Simulation summary

Ag4Cu3In3 in Amm2, no. 38
functional: r2SCAN+D4
remark: doubtful: it includes the strain energy of another functional's geometry
formation enthalpy: 0.11 eV/atom

TiV3O8 in P2/m
functional: r²SCAN
formation enthalpy: -2.82 eV/atom

Hf2NiSi4Ti in Pm, no. 6
functional: GGA-PBE
formation enthalpy: -0.57 eV/atom

As2HgPt in R3m, no. 160
functional: PW91
formation enthalpy: 0.14 eV/atom

LiO in P42/mmc, no. 131
functional: AM05
formation enthalpy: -1.14 eV/atom
experimental value: Li2O2 (hexagonal, P63/mmc): formation enthalpy = -636 kJ/mol

CdO4Zn3 in Imm2, no. 44
functional: GGA-PBEsol
formation enthalpy: -1.28 eV/atom

GeSb2Se2Te2 in I-4m2, no. 119
functional: PET-MAD-S 1.6 (machine-learned potential)
formation enthalpy: -0.03 eV/atom

AlInO6Sc2 in R3, no. 146
functional: GGA-PBEsol
formation enthalpy: -2.98 eV/atom

Cr3WSb4 in P2/m
functional: SCAN
remark: doubtful: it includes the strain energy of another functional's geometry
formation enthalpy: 0.11 eV/atom

Gd3Pt4Ge4 in I-43m
functional: PBE+U
formation enthalpy: -0.78 eV/atom

AsIn4PSb2 in Pm, no. 6
functional: GGA-PBE
formation enthalpy: -0.14 eV/atom

BLiO4Si in I-4, no. 82
functional: r²SCAN
remark: doubtful: it includes the strain energy of another functional's geometry
formation enthalpy: -2.73 eV/atom

LaNaO6RuTa in F-43m, no. 216
functional: GGA-PBEsol
formation enthalpy: -2.43 eV/atom

CuO2Sc in P4/mmm, no. 123
functional: optB88-vdW
remark: doubtful: it includes the strain energy of another functional's geometry
formation enthalpy: -2.10 eV/atom

AsB3Ga2N4 in R3m, no. 160
functional: PET-MAD-S 1.6 (machine-learned potential)
remark: doubtful: it includes the strain energy of another functional's geometry
formation enthalpy: -0.60 eV/atom

C14 ZrMn2 in P63/mmc
functional: DFT-LDA
remark: doubtful
formation enthalpy: -0.23 eV/atom
experimental value: formation enthalpy = -74.1 kJ/mol (powder, high-temperature direct synthesis calorimetry)